TaNbMo2S8 (Pm) (1 + 1 superlattice) was studied in r2SCAN+D3(BJ), where its cell volume per atom equals 19 Å3/atom.
Within MACE-MPA-0 (machine-learned potential), Ti2AgCu (P4mm) is found to have a cell volume per atom of 16 Å3/atom.
Within SevenNet-l3i5 (machine-learned potential), SnSe2 (I-42d) is found to have a cell volume per atom of 34 Å3/atom. Measurements on SnSe2 (P-3m1) find a volume of 25.73 Å³/atom (diffraction).
Within SevenNet-l3i5 (machine-learned potential), TaNbO$_{4}$F$_{2}$ (P4/mmm, No. 123) ((1+1) SL) is found to have a cell volume per atom of 16 Å3/atom.